Calculations on CaPt2AlSn in P4/nmm, tetragonal (uniaxially strained by +1% along [110]) with r2SCAN meta-GGA yield a ⟨ε_⊥⟩ of -0.455 %.
With AM05, we obtain for Sc4RhAu2Ga in R-3m (remark: doubtful: it includes the strain energy of another functional's geometry) a formation energy of -0.77 eV per atom.
Calculations on Ca4Mn3Zn in Pmm2 with r2SCAN meta-GGA yield a total magnetic moment per atom of 1.47 μB per atom.
With DFT (PBEsol), we obtain for FeAu3Cu in C2/c, monoclinic a ρ of 15.74 g/cm^3, an average nearest-neighbor distance of 2.668 Å, a cell parameter a of 4.571 Å, a length of lattice vector b of 14.50 Å, a lattice constant c of 4.570 Å and a conventional unit-cell parameter β of 98.34 degrees.
With TM, we obtain for Ir2TiGa in Fm-3m, cubic (cell parameters taken from Ir2ZnGa) a D(E) averaged from about 0.2 eV below to about 0.2 eV above E_F of 1.255 states/eV per atom and an average electron speed at the Fermi level of 1.936 10⁵ m/s.
In the lab, C6H3I3 (P212121) shows a volume of 18.62 Å³/atom (161 K, diffraction). Calculations on C6H3I3 in P212121 with PET-MAD-S 1.6+D3(BJ) (machine-learned potential) yield a volume per atom of 18.5 Å³ per atom.
With r2SCAN meta-GGA, we obtain for ThCu2P2 in P-3m1 a Voigt–Reuss–Hill shear modulus of 34.28 GPa, a modulus of elasticity (Hill average) of 92.66 GPa, an elastic constant C33 of 222.3 GPa, an elastic constant C44 of 10.55 GPa and a Poisson's ratio from the Hill-averaged bulk and shear moduli of 0.351.
With DFT (PBEsol), we obtain for Rh2BiAsS2 in P21, monoclinic a lowest zone-centre optic mode frequency (negative when imaginary) of 91.57 cm⁻¹.
Calculations on In3Ga2P2As3 in Cm, monoclinic with HSE06 hybrid DFT yield a calculated band-gap energy of 1.00 eV.
Experiment gives unstrained MoO3 (Pnma) a refractive index of 2.3. Calculations on molybdic oxide-II (-0.5% isotropic strain within the (001) plane) with HSE06 hybrid DFT yield an onset energy of strong light absorption (abs. coeff. 10/μm) of 4.292 eV, a 589 nm reflectivity of 17.41 %, an index of refraction at 589 nm of 2.432, an extinction coefficient at 589 nm of 0.000, an index of refraction at 193 nm of 1.876 and an extinction coefficient at 193 nm of 1.795.
With r2SCAN meta-GGA, we obtain for Cu2InBO4 in I-4, tetragonal a volume per atom of 10.7 Å³ per atom.
Experimentally, CaSiO3 (Pm-3m) has a bulk modulus of 232 GPa (perovskite, 298 K, isothermal). Calculations on cubic monocalcium silicate perovskite with HSE06 hybrid DFT yield a bulk modulus K of 244 GPa.
Calculations on Co4CdIn3 in P4/mmm with PET-OMat-S (machine-learned potential) yield an elastic constant C44 of 76.67 GPa, a Poisson's ratio from the Hill-averaged bulk and shear moduli of 0.314, a longitudinal acoustic velocity (polycrystalline average) of 4.438 km/s, a v_t (polycrystal) of 2.311 km/s and an elastic Debye temperature θ_D of 310.6 K.
Calculations on Ga8TeSe4S3 in P3m1, trigonal with PBEsol+D3 (remark: doubtful: it includes the strain energy of another functional's geometry) yield a formation energy of -0.56 eV per atom.
With LAK, we obtain for InAl3PBi3 in Pmm2, orthorhombic a calculated band-gap energy of 0.00 eV.
With r2SCAN meta-GGA, we obtain for VMnAl2 in P4/mmm, tetragonal (-1.5% isotropic strain within the (001) plane) a D(E) averaged from about 0.2 eV below to about 0.2 eV above E_F of 0.497 states/eV per atom, an average electron speed at the Fermi level of 4.040 10⁵ m/s, a spin polarisation in the vicinity of the Fermi level of -25.34 % and a maximum spin magnetic moment on a single atom of 3.099 μ_B.